| crystal | symmetry | system | theory | volume per atom [Å3/atom] | measured |
|---|---|---|---|---|---|
| rhombohedral Sc2PbSnO6 | R3, no. 146 | +2% equibiaxial strain in (0001) | SevenNet-l3i5 (machine-learned potential) | 13.7 | - |
| cubic Cu6Ga2N | Fm-3m, no. 225 | - | HSE12s | 12.5 | - |
| monoclinic Al4N2PSb | Pm, no. 6 | +0.5% uniaxial deformation along [001] | BLYP | 17.2 | - |
| monoclinic BeZn3At8 | C2, no. 5 | - | rVV10 | 39.4 | - |
| GaGe3C3N | Pm | - | DFT (LDA) | 11.4 | - |
| Ga3P2Sb | P-4m2 | - | r²SCAN+SOC | 22.9 | - |
| LaBiTiAlO6 | R3 | - | DFT-PBEsol | 11.4 | - |
| trigonal GaBAsSb | P3m1, no. 156 | - | DFT-PBEsol | 20.3 | - |
| Ac2NOBr | I-4m2 | - | SevenNet-0 (machine-learned potential) | 25.1 | - |
| trigonal Sr3Bi2 | P-3m1, no. 164 | - | PBEsol+U | 39.4 | - |
| Mn8C3N | C2/m | - | DFT-r2SCAN | 10.4 | - |
| rhombohedral Mo2TaVC4 | R-3m, no. 166 | - | SG4 | 10.0 | - |
| orthorhombic Pt5Ga | Cmmm, no. 65 | - | GAM | 15.5 | - |
| K2PbZnF6 | Fm-3m | - | optB88-vdW | 17.5 | - |
| trigonal Mg3Zn3S4Te2 | P3m1, no. 156 | - | MS0 | 24.3 | - |
| NbAs | I41md | -2.4% biaxial strain in the (100) plane | PET-MAD-S 1.6 (machine-learned potential) | 17.1 | unstrained NbAs (I41md): volume = 17.39 Å³/atom (diffraction) |
| cubic CsTaF3 | Pm-3m, no. 221 | - | PBEsol+D3(BJ)-ATM | 15.8 | - |
| MgV2Te4 | C2/m | - | DFT-r2SCAN | 25.9 | - |
| triclinic Bi2Sb4O8Te | P-1, no. 2 | - | MACE-MPA-0 (machine-learned potential) | 22.7 | - |
| tetragonal Cu2Bi2O2SSe | P4mm, no. 99 | +2.4% uniaxial deformation along [001] | r²SCAN+D4 | 16.6 | - |
| trigonal Hf3Ta2NbC6 | P-3m1, no. 164 | - | DFT-PBEsol | 11.5 | - |
| Mg2SSe | R-3m | at 10 GPa | mBEEF | 16.9 | - |
| CoN | F-43m | -1.5% uniaxial strain along [110] | PET-OMAD-S (machine-learned potential) | 9.2 | - |
| trigonal ZrMoSe3Te | P3m1, no. 156 | - | rVV10 | 24.8 | - |
| Cs2HgClBr3 | Immm | - | r²SCAN+rVV10+SOC | 37.3 | - |
| monoclinic AgHg2TlSe2S2 | Cm, no. 8 | - | DFT-PBEsol | 26.8 | - |
| trigonal Mg2ZnAs2 | P3m1, no. 156 | -2.25% equibiaxial strain in (0001) | DFT-PBEsol | 19.2 | - |
| rhombohedral Cd2STe | R-3m, no. 166 | at p = 2 GPa | r²SCAN+rVV10 | 23.1 | - |
| tetragonal Mg4ZnO5 | I4/mmm, no. 139 | - | rigid-ion Morse (force field) | 9.4 | - |
| trigonal In2GaTe2Se | P-3m1, no. 164 | - | optPBE-vdW | 28.3 | - |
| tetragonal YCu2GeAs | I4mm, no. 107 | - | MACE-MPA-0 (machine-learned potential) | 17.2 | - |
| orthorhombic Rb2PbSb2 | Ibam, no. 72 | - | DFT-PBEsol | 43.7 | - |